Y3BBi in Cmmm was studied in r2SCAN+rVV10, where its mean Bader charge on yttrium atoms equals 1.45 e, its mean Bader charge on boron atoms equals -2.48 e and its mean Bader charge on bismuth atoms equals -1.86 e.
Within r2SCAN+rVV10, GeTe in Cmcm is found to have a first-order pressure coefficient of the electronic gap of -155 meV/GPa, a computed derivative of the band gap with respect to ln V of 4.29 eV and a bulk modulus B of 27.8 GPa. Measurements on GeTe (R3m) find a bulk modulus of 36.7 GPa (resonant ultrasound spectroscopy at room temperature).
Within r2SCAN+rVV10, NH4Li(H2PO4)2 in P21/c is found to have an electron occupation of the 1s subshell per hydrogen atom of 0.4 and an occupied H 1s band center relative to the valence band maximum of -6.80 eV.
K3Sr2OsO6 in C2/m was studied in hybrid DFT (HSE06), where its computed direct gap E_g^dir equals 2.97 eV.